According to DFT-r2SCAN, Ti2RuCu [Fm-3m] has a cell parameter a of 6.125 Å, a ρ_calc of 7.525 g cm⁻³ and a mean NN distance of 2.652 Å.
At the DFT-PBEsol level, Zn3Cd2In2S8 [F222] (-3.6% biaxial strain in the (001) plane, other dimensions held) shows a calculated energy band gap of 1.42 eV.
At the DFT-PBEsol level, tetragonal Hg₃S₂Se [P4̄m2] (remark: without LO-TO splitting) shows a highest Γ-point phonon frequency of 262 cm⁻¹.
According to DFT-r2SCAN, rhombohedral WAl₅ [R32] (+1.2% strain applied along the [11̄00] axis) has an average DOS within approximately ±0.2 eV of the Fermi level of 0.249 states/eV per atom, a strain energy of 1.359 meV/atom and a uniaxial stress (+ tensile, − compressive) of 2.367 GPa.
At the AM05 level, cubic Sr₂Ge [Fm3̄m] (-0.5% strain applied along the [111] axis) shows a cell volume per atom of 36.5 Å3/atom. Experiment gives unstrained Sr2Ge (Pnma) a volume of 33.67 Å³/atom (diffraction).
At the DFT-r2SCAN level, CdBe3Te4 [Pmm2] shows a cell volume per atom of 25.4 Å3/atom.
At the DFT-r2SCAN level, orthorhombic ScSi₂ [Cmcm] (constrained to the ScGe₂ lattice) shows a mean NN distance of 2.646 Å and an average of the 8 shortest interatomic distances from the Si site of 2.789 Å.
According to DFT-r2SCAN, BaCaAuAg [Amm2] has a cell volume per atom of 30.5 Å3/atom.
At the PBEsol+D3(BJ) level, AlN [Fm-3m] (remark: doubtful: it includes the strain energy of another functional's geometry) shows an E_form of -1.51 eV atom⁻¹. When AlN (P63mc) is measured, the formation enthalpy is -318 kJ/mol (298.15 K).
At the DFT-HSE06 level, tetragonal BaZn₂GeSi [I4mm] shows a second-order elastic constant C33 of 97.07 GPa, a second-order elastic constant C44 of 26.84 GPa, an isotropic Poisson ratio (VRH) of 0.263, a longitudinal wave velocity of the polycrystalline aggregate of 4.279 km s⁻¹, an isotropic aggregate VS of 2.428 km s⁻¹ and an elastic-constant Debye temperature TD of 290.3 K.
At the DFT-PBEsol level, tetragonal YAg₂Zn₂ [I4/mmm] shows an average DOS within approximately ±0.2 eV of the Fermi level of 0.532 states/eV per atom.
According to MACE-MPA-0 (machine-learned potential), MgNbGa2 [P4/mmm] has a bulk modulus B0 of 99 GPa.